First-principles data

[r2SCAN+rVV10] B2 AuCs: ΔEf = -0.32 eV atom⁻¹
[r2SCAN+D4] NbSe3 in P21/m: ΔEf = -0.80 eV atom⁻¹
[GGA-PBEsol] post-perovskite IrCaO3: spin magnetic moment of Ir = 0.23 μ_B
[vdW-DF-cx] C15 Laves phase Ir2Ce: average volume per atom = 17.9 A^3/atom
[OFR2] diamond cubic Si: sound velocity, longitudinal = 8.86 km s⁻¹, transverse speed of sound = 5.31 km s⁻¹, ΘD = 642 K [measured: longitudinal speed of sound = 8433 m/s (diamond structure), transverse speed of sound = 5.344 km/s (cubic, 0 K), Debye temperature = 645 K (diamond, 300 K)]
[HSE06, corrected for spin-orbit coupling] Cs2HgSn3Se8 in P212121: calculated energy band gap = 2.12 eV [measured: band gap = 1.96 eV (orthorhombic)]
[GGA-PBEsol] Mn5Si3O12 in Ia-3d: ΔEf = -2.01 eV atom⁻¹
[B3LYP] UO2 in Fm-3m: average volume per atom = 14.0 A^3/atom [measured: volume = 13.63 Å³/atom (diffraction)]
[GGA-PBE] alpha-IrLi2O3: magnetic moment per atom = 0.00 μ_B/atom
[G0W0 and the Bethe-Salpeter equation, for the lowest exciton, which may be dark or indirect] Ag2KPS4 in I-42m, geometry: r2SCAN (remark: estimated for the indirect exciton, with the direct one at 2.99 eV): calculated optical band gap = 2.26 eV [measured: band gap = 2.92 eV (powder, optical absorption edge)]
[GGA-PBEsol] pyrite-type MnS2: bulk modulus B = 163 GPa [measured: bulk modulus = 76 GPa (hauerite, powder, isothermal, static compression)]
[SCAN] Cu2La in P6/mmm: ΔEf = -0.23 eV atom⁻¹
[r2SCAN+rVV10] fergusonite LaNbO4 in C2/c: static k value = 23.1 [measured: static permittivity = 19.3 (powder, microwave dielectric measurement)]
[HSE] Fe2Se3O9 in P63/m: average volume per atom = 14.8 A^3/atom [measured: volume = 14.04 Å³/atom (293 K, diffraction)]
[r2SCAN+D3] La4FeSb2Se10 in Pbcm (remark: D3 may have made this false): spin magnetic moment of Fe = 3.23 μ_B
[HSEsol] cubic SiP2: ΔEf = -0.20 eV atom⁻¹